LAK gives chalcopyrite CdGeP2 (I-42d) a mean atomic volume of 23.5 Å³/atom. In the lab, it shows a volume of 22.15 Å³/atom (diffraction).

HSE06 gives Mg2HfTiIr2Zn2 (P-4m2, #115) a mean atomic volume of 15.9 Å³/atom.

PET-OMat-S (machine-learned potential) predicts that Mo2InGaO8 (Imm2, #44) (at a pressure of 2.5 GPa) has a mean atomic volume of 11.6 Å³/atom.

r²SCAN gives AlSc6InN8 (C2/m) a mean atomic volume of 11.3 Å³/atom.

r²SCAN predicts that SrSbO3 (C2/m, #12) has a mean atomic volume of 14.3 Å³/atom.

PET-OMat-S (machine-learned potential) gives Sc2HfZr3Zn6 (I4mm) (-2% biaxial strain in the (001) plane) a mean atomic volume of 18.4 Å³/atom.

BLYP predicts that TaPtNi2 (P4/mmm, #123) has a mean atomic volume of 14.2 Å³/atom.

r2SCAN+SOC gives Ag4InBi (F-43m, #216) a mean atomic volume of 21.0 Å³/atom.

r²SCAN predicts that K2PdO2 (Cmc21) has a mean atomic volume of 16.6 Å³/atom.

r2SCAN+rVV10 predicts that Sn3Mo2SSe9 (P3m1) has a mean atomic volume of 23.6 Å³/atom.

PBEsol predicts that SrCuInS3 (Cmcm, #63) (uniaxially strained by -1.5% along [001]) has a mean atomic volume of 20.0 Å³/atom.

r²SCAN predicts that Na5CuN2 (I4/mmm, #139) has a mean atomic volume of 23.0 Å³/atom.

PET-OMat-S (machine-learned potential) predicts that strontium (Im-3m, #229) has a mean atomic volume of 53.8 Å³/atom. Experiment gives Sr (Fm-3m) a volume of 56.32 Å³/atom (diffraction).

SevenNet-0 (machine-learned potential) predicts that Au3TeO3F3 (R3, #146) (remark: doubtful: it relaxed to a cell whose proportions differ from the given one's by over 8%) has a mean atomic volume of 19.1 Å³/atom.

r²SCAN predicts that Li4Ge2S5O (Cm, #8) has a mean atomic volume of 18.1 Å³/atom.

PBEsol predicts that Co2Ni (Pnma, #62) has a mean atomic volume of 10.4 Å³/atom.